[PBE+D3(BJ)] Nb3VSe4Te4 (space group P3m1, No. 156), +1% (10-10) biaxial strain: net magnetization = 0.07 μB per atom
[r2SCAN meta-GGA] Cu2Sb-type Fe2As: net magnetization = 1.72 μB per atom
[MACE-MPA-0 (machine-learned potential)] PbGe2SiO8 (space group C2): lowest optical-branch frequency at the BZ center (negative for an imaginary mode) = 72.63 cm^-1
[DFT-LDA] Ag2Te (space group Cmce) (remark: doubtful: it includes the strain energy of another functional's geometry): ΔH_f = 0.09 eV/atom [experiment: Ag2Te (orthorhombic): formation enthalpy -36 kJ/mol (298 K)]
[r2SCAN meta-GGA] Cs2PtCl3F3 (space group Fmm2): b = 10.36 Å, c-axis length = 9.882 Å, D_calc = 4.392 g/cc, ⟨d_NN⟩ = 2.399 Å
[optB88-vdW] CaB2SnO6 (space group R-3, No. 148), P = 12 GPa: volume per atom = 10.3 Å^3/atom [experiment: CaB2SnO6 (R-3) at ambient pressure: volume 10.96 Å³/atom (diffraction)]
[DFT (PBEsol)] ordered Si0.5Sn0.5 (space group P6_3/mmc, No. 194) (remark: doubtful: it includes the strain energy of another functional's geometry): ΔH_f = 0.34 eV/atom
[r²SCAN+rVV10] In8P7As (space group Cm) (remark: doubtful: it includes the strain energy of another functional's geometry): ΔH_f = -0.35 eV/atom
[GFN1-xTB (tight binding)] InGa3N3Sb (space group P3m1, No. 156), -1% (0001) biaxial strain: elastic strain energy = 2.026 meV per atom, mean in-plane stress σ_∥ (positive = tensile) = -2.213 GPa
[PBE+U] NaTiMn2F10 (space group Fdd2, No. 43): ΔH_f = -3.20 eV/atom
[r²SCAN+D3(BJ)] H12CuGeN2O6 (space group P-1, No. 2): D_calc = 2.962 g/cc, ⟨d_NN⟩ = 1.083 Å, unit-cell parameter a = 4.660 Å, b = 5.342 Å, c-axis length = 6.440 Å, average of the 6 shortest interatomic distances from the Ge site = 1.902 Å
[DFT (PBE)] CsCl-type CoSi (space group Pm-3m): volume per atom = 10.8 Å^3/atom